Calculated properties

compound	symmetry	system	theory	remark	result	lab value
orthorhombic osmium diboride	Pmmn, orthorhombic	-1% biaxial strain in the (001) plane	r²SCAN	-	volume 9 Å³ per atom	unstrained OsB2 (Pmmn): volume 9.18 Å³/atom (diffraction)
NaAgCdSiTe4	I-4, tetragonal	-	rSCAN	-	theoretical smallest direct gap 1.521 eV	-
Rb2Mg2H4ClF	I4/mmm	-	HSE	-	theoretical band gap 3.1 eV	-
InB3Sb4	Cm, monoclinic	-	HISS	doubtful	theoretical smallest direct gap 0.397 eV	-
CdZn4Se4Te	R3m, rhombohedral	-1.6% biaxial strain in the (11-20) plane	GGA-PBEsol	-	lowest optical phonon frequency at Γ (imaginary shown as negative) 22.40 1/cm	-
wurtzite boron phosphide	P63mc, hexagonal	-3.6% uniaxial strain along [0001]	r²SCAN+D3(BJ)	-	lowest optical phonon frequency at Γ (imaginary shown as negative) 210.7 1/cm; mean high-frequency relative permittivity 8.665; isotropically averaged refractive index n(λ → ∞) 2.944; double refraction (n_e − n_o) 0.027	unstrained BP (F-43m): refractive index 3.25 (at 589 nm); unstrained BP (zinc-blende, F-43m): electronic permittivity 8.2
Lu2Mn3NiGa4	C222, orthorhombic	-	GGA-PBEsol	not the ground state	theoretical band gap 0.0 eV	-
Gd2Co2Si5Ge	Amm2, orthorhombic	-	GGA-PBEsol	-	crystal density 6.849 g/cm^3; average nearest-neighbor distance ⟨d_NN⟩ 2.364 angstrom; lattice parameter along the a axis 5.735 angstrom; unit-cell parameter b 5.728 angstrom; c-axis lattice parameter 9.528 angstrom; mean Si NN distance 2.215 angstrom	-
Cu3VS3Se	R3m	-	GGA-PBEsol	without LO-TO splitting	maximum zone-center phonon frequency (no LO-TO splitting) 444 1/cm	-
BeCd3Te4	Amm2, orthorhombic	-	r²SCAN	without LO-TO splitting	maximum zone-center phonon frequency (no LO-TO splitting) 393 1/cm	-
cerium oxytelluride (Ce2O2Te)	P-3m1, trigonal	-	MACE-MPA-0 (machine-learned potential)	-	modulus of rigidity (Hill average) 46.77 GPa; E_Hill 117.1 GPa; elastic stiffness constant C11 123.4 GPa; elastic stiffness constant C12 43.27 GPa; elastic stiffness constant C13 56.27 GPa; elastic stiffness constant C33 155.5 GPa	-
Cr7Ge	Pm-3, cubic	+0.5% biaxial strain in the (001) plane	HISS	-	volume 11 Å³ per atom	-
LaCr2Si2C	P4/mmm	-0.5% uniaxial strain along [001]	r²SCAN	-	volume 14 Å³ per atom	-
ZrTiPt2Cu2In2	P-4m2	-	HSE	-	volume 17 Å³ per atom	-
Zn2F3I	Cm, monoclinic	-	r²SCAN+D3(BJ)	-	average electron effective mass 0.44 m_e	-
NaAg3ZrSe4	P-43m, cubic	-2% biaxial strain in the (111) plane	LDA	-	volume 26 Å³ per atom	-
InGaPBi	Cc	-	MACE-MPA-0 (machine-learned potential)	-	volume 29 Å³ per atom	-
SrLaSi2	Cmcm, orthorhombic	-	r²SCAN	-	volume 27 Å³ per atom	-
TiNbO4	Cmmm, orthorhombic	-	LDA	-	volume 11 Å³ per atom	-
B4PN3	Imm2, orthorhombic	-	rVV10	doubtful: the cell and its end members may not have kept one structure	ΔH_mix relative to BN (Fmm2) and BP (Fmm2) 292.2 meV per atom	-
Ta2Al3Pb	Fmmm, orthorhombic	-	optB88-vdW	-	volume 23 Å³ per atom	-
AlB4N5	I-4, tetragonal	-	LDA (VWN)	-	average electron effective mass 0.41 m_e	-
D019 Fe3Sn	P63/mmc	+2.4% biaxial strain in the (0001) plane	HSE12s	-	theoretical band gap 0.0 eV	-
Mg2CdZnO4	P-4m2, tetragonal	-0.5% uniaxial strain along [001]	r²SCAN+D3(BJ)-ATM	-	mean high-frequency relative permittivity 3.692; isotropically averaged refractive index n(λ → ∞) 1.922	-